## WSTe (space group R3m), two-dimensional (2D) nanosheet, 1-layer slab
PBE+D3(BJ) results
cleaving energy: 0.67 J m⁻²

## Ga7As2P2Sb3 (space group P1)
DFT (PBEsol) results
remark: doubtful: the gap is so narrow that the bands may be inverted
direction-averaged hole mass mh (harmonic mean): 0.056 mₑ

## fcc Pd, (110) surface, t_film = 12.3 Å
DFT-LDA results
remark: doubtful: it includes the strain energy of another functional's geometry
specific surface energy: 2.21 J m⁻²
observed: Pd (fcc, Fm-3m): mean surface energy 2.1 J/m²

## Al, (11-20)-oriented film, ~10 Å thick, outermost Al replaced by W
RPBE results
workfunction: 4.46 eV

## Sn3Ge3P2N6 (space group P-6)
MACE-MPA-0 (machine-learned potential) results
elastic stiffness coefficient c11: 54.79 GPa
elastic stiffness coefficient c12: 110.8 GPa
elastic stiffness coefficient c13: 42.86 GPa
elastic stiffness coefficient c33: 176.1 GPa
elastic stiffness coefficient c44: 23.10 GPa
highest Γ-point phonon frequency of the simulation cell: 664.0 1/cm

## Ca2SiCO6 (space group R32), magnesium-for-calcium substitution, site fraction 1/8
vdW-DF-cx results
remark: doubtful: it includes the strain energy of another functional's geometry
substitutional energy: 1.39 eV

## ZrCuSi2 (space group P4/nmm), In substituting for Si (8-fold site), 1 in 16
DFT (PBEsol) results
substitutional energy: 1.18 eV

## PdPtIr2Si4 (space group Pm), indium-for-silicon substitution (site 4 of 4), 25% In doping
DFT (PBE) results
N(E) within ~0.4 eV of EF: 0.276 states/eV per atom

## In6GaP7 (space group R3m), germanium-for-indium substitution (site 2 of 6), 16.7% Ge doping
AM05 results
calculated electronic gap between occupied and empty levels: 0.000 eV

## Zn2Cd2Te3Se (space group R3m)
r2SCAN meta-GGA results
remark: doubtful: it includes the strain energy of another functional's geometry
ΔHf: -0.53 eV per atom

## NbTaLi2S6 (space group Pmc21), hafnium-for-tantalum substitution, site fraction 1/4
DFT (PBE) results
substitutional energy: -0.49 eV

## GeC2Si3N8 (space group Pm)
SevenNet-l3i5 (machine-learned potential) results
ΔHf: -0.21 eV per atom

## tetragonal SnO, two-dimensional (2D) nanosheet, 2 ML
LDA (VWN) results
calculated electronic band gap: 1.05 eV
observed: SnO (P4/nmm): optical gap 4.2 eV (nanostructure, 1 layer, electron energy-loss onset)

## In2GaAl2Sb5 (space group Imm2)
PET-MAD-S 1.6+D3(BJ) (machine-learned potential) results
cell volume per atom: 30.9 Å^3/atom

## HfSnSi2O8 (space group I-4m2)
WC results
calculated largest spacing between adjacent energy levels near the Fermi level: 2.312 eV
calculated electronic gap between occupied and empty levels: 2.312 eV

## Heusler AlMn2V, (110) surface, t_film = 8.1 Å
DFT (PBE) results
remark: doubtful
magnetic moment: 0.71 μB/atom